At the PBE level, Ba$_{3}$N in P6$_{3}$/mcm shows a D(E) averaged from about 0.2 eV below to about 0.2 eV above E$_{F}$ of 0.773 states/eV per atom.
According to LDA, Sn3Ge6Si in R3m (+1% biaxial strain in the (0001) plane) has a D(E) averaged from about 0.2 eV below to about 0.2 eV above E$_{F}$ of 0.044 states/eV per atom, an elastic strain energy of 2.216 meV/atom and a mean biaxial stress (tension positive) of 1.346 GPa.
At the rev-vdW-DF2 level, GeTiCSn in R3m shows a D(E) averaged from about 0.2 eV below to about 0.2 eV above E$_{F}$ of 0.630 states/eV per atom and an average electron speed at the Fermi level of 4.484 10⁵ m/s.
At the rSCAN level, ScHf$_{2}$Nb in Pmm2 (+0.75% biaxial strain in the (001) plane) shows a D(E) averaged from about 0.2 eV below to about 0.2 eV above E$_{F}$ of 0.807 states/eV per atom and an average electron speed at the Fermi level of 3.242 10⁵ m/s.
According to PBEsol, WMo3 in P4/mmm has a D(E) averaged from about 0.2 eV below to about 0.2 eV above E$_{F}$ of 0.545 states/eV per atom, a direction-averaged ω$_{p}$ of 7.922 eV, an in-plane Drude plasma frequency of 7.985 eV, a Drude plasma energy ħω_p along the c axis of 7.795 eV, an orientationally averaged ρλ figure of merit of 6.677 10⁻¹⁶ Ω m² and an ab-plane ρ × λ of 6.595 10⁻¹⁶ Ω m².
According to AM05, AuAlSbCl in R3m (at 1.5 GPa) has a D(E) averaged from about 0.2 eV below to about 0.2 eV above E$_{F}$ of 0.352 states/eV per atom and an average electron speed at the Fermi level of 7.031 10⁵ m/s.
According to WC, WSiC2 in P63mc has a D(E) averaged from about 0.2 eV below to about 0.2 eV above E$_{F}$ of 0.475 states/eV per atom.
When Co (Fm-3m) is measured, the Young's modulus is 199.7 GPa (β (fcc), 298 K) and the C11 is 225 GPa (298 K). When Co (P63/mmc) is measured, the shear modulus is 75 GPa. At the PBEsol level, Co in Fm-3m shows a D(E) averaged from about 0.2 eV below to about 0.2 eV above E$_{F}$ of 1.144 states/eV per atom, an average electron speed at the Fermi level of 3.727 10⁵ m/s, a spin polarization near the Fermi level of -73.64 %, a G$_{H}$ of 118.2 GPa, a Hill-averaged Young's modulus of 305.9 GPa and an elastic constant C$_{11}$ of 341.7 GPa.
In experiments on unstrained CrSb (NiAs type, P63/mmc), the ordered moment is 2.8 μB (for Cr, neutron diffraction). According to r2SCAN, NiAs-type chromium monoantimonide in P6$_{3}$/mmc (+2% uniaxial strain along [11-20], other dimensions held) has a D(E) averaged from about 0.2 eV below to about 0.2 eV above E$_{F}$ of 0.426 states/eV per atom, an average electron speed at the Fermi level of 5.034 10⁵ m/s, a spin polarization near the Fermi level of 71.44 % and a max. atomic spin moment m$_{s}$ of 3.368 μ_B.
At the r2SCAN level, TiTaMo$_{2}$ in P4/mmm (on the lattice of TiTaRu2) shows a D(E) averaged from about 0.2 eV below to about 0.2 eV above E$_{F}$ of 1.089 states/eV per atom and an average electron speed at the Fermi level of 4.909 10⁵ m/s.
At the r²SCAN+rVV10 level, ZrSi$_{3}$C$_{4}$ in Pm (at 3 GPa) shows a D(E) averaged from about 0.2 eV below to about 0.2 eV above E$_{F}$ of 0.222 states/eV per atom.
At the PW91+SOC level, MgCuBiBr in P4/mmm shows a D(E) averaged from about 0.2 eV below to about 0.2 eV above E$_{F}$ of 0.459 states/eV per atom and an average electron speed at the Fermi level of 4.512 10⁵ m/s.
At the PBEsol level, TiCoCuAl in P4mm (+1.6% biaxial strain in the (001) plane) shows a D(E) averaged from about 0.2 eV below to about 0.2 eV above E$_{F}$ of 0.759 states/eV per atom, an average electron speed at the Fermi level of 2.868 10⁵ m/s, an elastic strain energy of 3.553 meV/atom and a mean biaxial stress (tension positive) of 2.712 GPa.
According to rSCAN, Ti$_{2}$V$_{2}$Si$_{3}$Ge in Pm has a D(E) averaged from about 0.2 eV below to about 0.2 eV above E$_{F}$ of 0.643 states/eV per atom.
According to PBE, TiCoSi in P$\bar{6}$2m (+0.5% biaxial strain in the (0001) plane) has a D(E) averaged from about 0.2 eV below to about 0.2 eV above E$_{F}$ of 0.786 states/eV per atom, an elastic strain energy of 0.684 meV/atom and a mean biaxial stress (tension positive) of 1.404 GPa.
According to SCAN, TiNbWC3 in P3m1 has a D(E) averaged from about 0.2 eV below to about 0.2 eV above E$_{F}$ of 0.359 states/eV per atom.